Calculated properties

crystal  space group  system  functional  remark  result  lab value
ferroelectric LN  R3c  Na_Li defect, 1 in 8  DFT-PBE  -  lattice constant a 5.242 angstrom; length of lattice vector c 14.00 angstrom; doped-site bond distance d_avg, averaged over the 6 nearest neighbours 2.331 angstrom; relative change in mean atomic volume 2.144 %  -
monoclinic ordered Sb2Se1.5Te1.5 (010)  C2/m  8.3 Å film  DFT (LDA)  -  computed minimum direct energy gap 0.841 eV  -
monoclinic PtSSe  P2_1/m  -  r2SCAN+rVV10  -  electronic density of states near the Fermi level (within about 0.4 eV) 0.155 states/eV per atom  -
rhombohedral CaCN2 (calcium carbodiimide)  R-3m  Ga_C defect, 1 in 8  LAK  -  net μ_spin per cell 0.975 μB; largest atomic spin magnetic moment 0.243 μB  -
rhombohedral Ga2AsBi  R3m  -  MACE-MPA-0 (machine-learned potential)  -  formation energy -0.11 eV atom⁻¹  -
ordered TaVTe0.5Se3.5  -  2D slab  DFT-HSE06  doubtful: this k-mesh is coarse for a metal  E_vac − EF 5.35 eV  -
Ti5Si3C  P63/mcm  Zr substituting for Ti (8-fold site), 1 in 20  DFT-PBEsol  -  lattice constant a 7.436 angstrom; length of lattice vector c 5.153 angstrom; doped-site bond distance d_avg, averaged over the 8 nearest neighbours 2.659 angstrom; relative change in mean atomic volume 1.494 %  -
monoclinic In2Ga4As5P  Cm  -  DFT (LDA)  -  computed VBM–CBM gap 0.00 eV  -
pyrite-type platinum diphosphide (001)  -  11.4 Å film  DFT-PBEsol  -  mean nearest-neighbor separation 2.235 angstrom; vertical distance between the film's topmost and bottommost nuclei 9.646 angstrom; shortest interatomic distance 2.176 angstrom  -
rhombohedral Li4TaBiNb2O12  R3  -  SevenNet-0 (machine-learned potential)  -  formation energy -2.24 eV atom⁻¹  -
fluorite-type lead difluoride  -  Ba_Pb defect, 1 in 8  PBE0@PBE  -  computed largest eigenvalue gap in the neighborhood of the Fermi level 6.668 eV; computed highest occupied to lowest unoccupied eigenvalue gap 6.668 eV  undoped PbF2 (Fm-3m): band gap 5.84 eV (298 K, reflectance)
tetragonal scheelite BiVO4  I41/a  Ge substituting for Bi, 1 in 4  DFT-PBEsol  -  net μ_spin per cell 1 μB; largest atomic spin magnetic moment 0.132 μB  -